UGeTe (I4/mmm): calculated and measured properties

Density. Measurements give 9.81 g/cm³ (tetragonal, X-ray density). Calculations give 10.42 g/cm³ with PBEsol, 9.48 g/cm³ with r2SCAN and 9.66 g/cm³ with r2SCAN+rVV10.

Lattice constant a. Measurements give 4.106 Å (diffraction) and 4.11 Å (UGeTe type, X-ray powder diffraction). Calculations give 4.069 Å with PBEsol.

Volume. Measurements give 24.73 Å³/atom (diffraction). Calculations give 23.21 Å³/atom with PBEsol, 25.59 Å³/atom with r2SCAN, 24.73 Å³/atom with MACE-MPA-0 (machine-learned potential), 22.73 Å³/atom with LDA, 25.11 Å³/atom with r2SCAN+rVV10 and 25.01 Å³/atom with HSE06.